Computed values

crystal  space group  case  method  remark  result  experimental value
beta-PtI2  P21/c  (010) surface, 8.5 Å film  PBEsol  -  ionization energy 5.54 eV  -
L12 TiPt₃(111) slab  -  11.3 Å slab  optB88-vdW  -  mean density of states in a window of roughly ±0.2 eV centred on EF 0.478 states/eV per atom  -
As2 Au2 P1  No. 12  -  PET-OMat-S (machine-learned potential)  -  V/N 22.1 Å³/atom  -
S1 Se1 Zr1  No. 186  neutral interstitial Se (Seᵢ), 24-atom cell, μi = μi(pure element)  PBE+D3(BJ)  -  E_form 0.48 eV  -
CoB₄ (cobalt tetraboride)  No. 58  (010) face, 10.6 Å slab  revPBE  -  mean density of states in a window of roughly ±0.2 eV centred on EF 0.390 states/eV per atom  -
Ba1 Ge1 Mg1  No. 129  -  PBEsol  -  V/N 27.9 Å³/atom  volume = 28.42 Å³/atom (diffraction)
Ni2CuAl  Pmm2  -  PET-OMat-S (machine-learned potential)  -  Hill shear modulus 64.52 GPa; VRH Young's modulus 170.8 GPa; νH 0.323; isotropic aggregate VP 5.782 km/s; transverse wave speed cT in a polycrystalline solid 2.954 km/s; Debye temperature ΘD from the average sound velocity 434.4 K  -
Co1 Ni1 Si2(010) slab  No. 26  17.5 Å slab  PBE  -  specific surface energy 2.90 J m-2  -
Cu4 K1 S3  No. 123  neutral Cu vacancy defect (Vac_Cu), 32-atom simulation cell  PBEsol  doubtful  mean density of states in a window of roughly ±0.4 eV centred on EF 0.478 states/eV per atom  -
ZrRuP (zirconium ruthenium phosphide)  No. 62  (001) face, 14.6 Å slab  r2SCAN+rVV10  -  electron work function 3.48 eV  -
Br8 Hf1 Zr1  No. 3  neutral Br vacancy defect (Vac_Br) (site 2 of 4), 30-atom simulation cell  PBE+D3(BJ)  -  calculated widest DOS gap near the Fermi level EF 1.937 eV; calculated energy gap between occupied and unoccupied states 0.593 eV  -
zinc blende cobalt mononitride(110) slab  -  4.5 Å slab  PBE  -  mean density of states in a window of roughly ±0.2 eV centred on EF 0.692 states/eV per atom  -
YAlO₃ (yttrium orthoaluminate)  No. 167  (112̄0) face, 5.3 Å slab  r2SCAN  -  avg. NN distance rNN 1.911 Å; slab thickness between the outermost nuclei 4.464 Å; shortest interatomic distance 1.803 Å  -
H5 K3 Zn1  No. 140  neutral K vacancy defect (Vac_K) (10-fold site), 36-atom cell, μi = μi(pure element)  PBEsol  -  E_form 3.36 eV  -
C4 Ti7 W1  No. 160  Cl atom occupying a C lattice site (Cl_C) (next to 6 Ti), 1-in-8 replacement  r2SCAN  -  substitution energy E_sub 2.06 eV  -
Ta2W  P4/mmm  V substituting for Ta (next to 8 Ta), 1 in 16  r2SCAN  -  substitution energy E_sub 0.23 eV  -
Ge1 Pd8 Si7  No. 6  -  PBEsol  -  density 7.910 g/cm^3; avg. NN distance rNN 2.439 Å; a 5.612 Å; b-axis length 6.837 Å; c 6.131 Å; lattice parameter β (conventional cell) 90.02 °  -
Ta4NbC5  -  (100) film, about 9 Å thick ({211} on the underlying cubic axes)  optB86b-vdW  -  mean density of states in a window of roughly ±0.2 eV centred on EF 0.322 states/eV per atom  -
Mo1 O6 W1  No. 103  -  HSE03  -  calculated widest DOS gap near the Fermi level EF 1.654 eV; calculated energy gap between occupied and unoccupied states 1.654 eV  -
Ga1 In1 N2(010) slab  No. 26  5.8 Å slab  PBE+D3  doubtful: it includes the strain energy of another functional's geometry  specific surface energy 1.61 J m-2  -
NbP (niobium phosphide)  No. 109  (110) face, 3.5 Å slab  r2SCAN  -  electron work function 4.30 eV  -
Bi6Se2STe6  -  sheet  PBE  -  ionization energy 4.69 eV  -
RhCo  R-3m  neutral Co vacancy, 32-atom cell  PBE  -  mean radial shift ⟨Δr⟩ of the defect's first neighbours (negative if inward) -0.007 Å; maximum change in position of a host atom 0.028 Å  -
TaNb2C3  P-3m1  -  PBE  -  a 3.165 Å; c 7.759 Å  -
Ca2MgPdZn  Imm2  (100) surface, 8.7 Å film  PET-MAD-S 1.6 (machine-learned potential)  -  specific surface energy 0.85 J m-2  -
Al1 As2 Ga2 P1(100) slab  No. 119  5.9 Å slab  revPBE+D3  -  conduction band minimum below the vacuum level 4.77 eV  -
WZ indium(III) phosphide(101̄0) slab  -  10.9 Å slab  HSE06@PBE  -  calculated minimum direct energy gap 1.543 eV  InP (P63mc): band gap = 1.42 eV (nanostructure, 300 K, photoluminescence)
NbC (niobium(IV) carbide)  -  slab model of the (001) surface, about 11 Å thick, with titanium in place of the outermost niobium  PBEsol  -  electron work function 4.02 eV  -
C1 N2 Nb1 Ta2(010) slab  No. 38  18.2 Å slab  BLYP  doubtful: it includes the strain energy of another functional's geometry  specific surface energy 2.84 J m-2  -
YbH₂ (ytterbium dihydride)  No. 62  (110) face, 8.9 Å slab  PBEsol  4f levels left out  conduction band minimum below the vacuum level 1.95 eV  -
simple cubic silicon  -  -  MS2  -  mean density of states in a window of roughly ±0.4 eV centred on EF 0.462 states/eV per atom  -
wurtzite magnesium telluride(101̄0) slab  -  11.9 Å slab  LDA  -  conduction band minimum below the vacuum level 3.82 eV  -